First-principles data

| compound | symmetry | lab value | theory | result |
|---|---|---|---|---|
| trigonal Y₂ZrIr₃ | P3̄m1, #164 | - | r2SCAN | L* (CIELAB colour) 72; colour parameter a* 5; b* coordinate in CIELAB colour space 8; metric chroma C*_ab 10 |
| Sc2NiSi2 | P4/mbm | - | r2SCAN | real part of the dielectric function at 633 nm 11; ε″(633 nm) 22 |
| orthorhombic C₁₄H₁₄CdN₄O₄ | Iba2, #45 | - | r²SCAN+rVV10 | mean atomic volume 9.6 Å^3/atom |
| monoclinic BaAu₂GeTe₂S₂ | C2, #5 | - | r²SCAN+rVV10 | occupied S 3p band center relative to the valence band maximum -3.33 eV |
| trigonal Cs₂CaMnI₆ | P3̄m1, #164 | - | HSE06 | maximum absolute site-projected moment within Mn spheres 4.63 μB |
| tetragonal SrCu₂SiP | I4mm, #107 | - | r2SCAN | imaginary part of the interband dielectric function at 0.5 eV 8.6; imaginary part of the interband dielectric function at 0.75 eV 7.5; imaginary part of the interband dielectric function at 1 eV 5.0; imaginary part of the interband dielectric function at 1.25 eV 4.8; imaginary part of the interband dielectric function at 1.5 eV 8.5; imaginary part of the interband dielectric function at 2 eV 14 |
| orthorhombic Ca₆InSi₂ | Immm, #71 | - | r2SCAN | ħω_p 2.03 eV; r.m.s. Fermi speed 3.13 ×10⁵ m/s; ρ·λ 54.4 ×10⁻¹⁶ Ω m²; minimum plasma energy ħω_p 0.94 eV; maximum Drude plasma frequency 3.18 eV; ρλ product along the best axis 33.0 ×10⁻¹⁶ Ω m² |
| monoclinic CaMgAmNbO₆ | Pc, #7 | - | r2SCAN | computed E_g^dir 0.62 eV; computed band gap with SOC 0.34 eV |
| tetragonal In₂SnBi | P4/mmm, #123 | - | r²SCAN+rVV10 | indium 5s occupation number per atom 1.5; normalized first moment of the occupied In 5s projected density of states about E_F -4.41 eV; indium 5p occupation number per atom 1.6; tin 5s occupation number per atom 1.6; normalized first moment of the occupied Sn 5s projected density of states about E_F -6.55 eV; tin 5p occupation number per atom 2.3 |
| cubic V₆IrSi | Pm3̄, #200 | - | r2SCAN | mean atomic volume 13.1 Å^3/atom |
| monoclinic HfPd₈Zn₂ | C2/m, #12 | - | r2SCAN | mean atoms-in-molecules (AIM) basin volume for Hf 12.2 Å³; mean atoms-in-molecules (AIM) basin volume for Pd 16.3 Å³; mean atoms-in-molecules (AIM) basin volume for Zn 11.5 Å³ |
| orthorhombic Ba₃GaGe₃ | Imm2, #44 | - | r2SCAN | elastic tensor component C11 76.3 GPa; elastic tensor component C12 21.2 GPa; elastic tensor component C13 12.4 GPa; elastic tensor component C22 71.9 GPa; elastic tensor component C23 22.4 GPa; elastic tensor component C33 71.5 GPa |
| hexagonal Pd₆In₂Sb | P6̄2m, #189 | - | r2SCAN | Sb quadrupolar coupling constant C_Q (absolute value) 147 MHz; highest pure quadrupole resonance frequency of antimony 44.2 MHz |
| hexagonal ordered Ti₃In₀.₅Ga₀.₅ | P6̄m2, #187 | - | r2SCAN | mean atoms-in-molecules (AIM) basin volume for Ti 14.7 Å³; mean atoms-in-molecules (AIM) basin volume for In 26.2 Å³; mean atoms-in-molecules (AIM) basin volume for Ga 23.2 Å³ |
| tetragonal Zr₂PdGa₂ | P4/mbm, #127 | - | r2SCAN | gallium 4p occupation number per atom 2.4; normalized first moment of the occupied Ga 4p projected density of states about E_F -2.71 eV |
| orthorhombic Cs₂CdTe₂ | Ibam, #72 | - | r²SCAN+rVV10 shifted to the HSE06 gap | long-wavelength refractive index 2.19; high-frequency dielectric constant 4.78; refractive index at a wavelength of 589 nm 2.35; birefringence Δn at long wavelengths 0.103; Δn at 589 nm 0.131; ν_d 8.4 |
| orthorhombic K₃PdHS₂O₆Cl₂ | Cmc2₁, #36 | - | r²SCAN shifted to the HSE06 gap | long-wavelength refractive index 1.73; high-frequency dielectric constant 2.99; refractive index at a wavelength of 589 nm 1.78; birefringence Δn at long wavelengths 0.139; Δn at 589 nm 0.176; ν_d 20 |
| Na4Mn3US8 | R-3m | - | HSE06 | computed band gap 0.00 eV |
| tetragonal Ta₃Pt₄ | I4/mmm, #139 | - | r2SCAN | elastic tensor component C11 323 GPa; elastic tensor component C12 263 GPa; elastic tensor component C13 188 GPa; elastic tensor component C33 400 GPa; elastic tensor component C44 120 GPa; elastic tensor component C66 162 GPa |
| Rb2MgFeH6 | P-3m1 | - | r2SCAN | E_f -0.29 eV/atom |
| tetragonal CrPt₂Au | P4/mmm, #123 | - | r2SCAN | real part of the dielectric function at 633 nm 4.2; ε″(633 nm) 33 |
| monoclinic lithium dysprosium tetraphosphate | C2/c, #15 | volume 12.28 Å³/atom (295 K, diffraction) | r2SCAN | mean atomic volume 12.2 Å^3/atom |
| hexagonal RhZn₁₅ | P6̄m2, #187 | - | r2SCAN | average Bader charge of Rh -0.75 e; average Bader charge of Zn 0.05 e |
| cubic Cs₂LiIr(CN)₆ | Fm3̄m, #225 | - | r²SCAN + spin-orbit coupling | SOC-induced valence-band spin splitting 0.00 meV; spin-splitting parameter α of the valence band 0.00 eV Å; conduction-band spin splitting 0.00 meV; conduction band spin splitting parameter α_c 0.00 eV Å |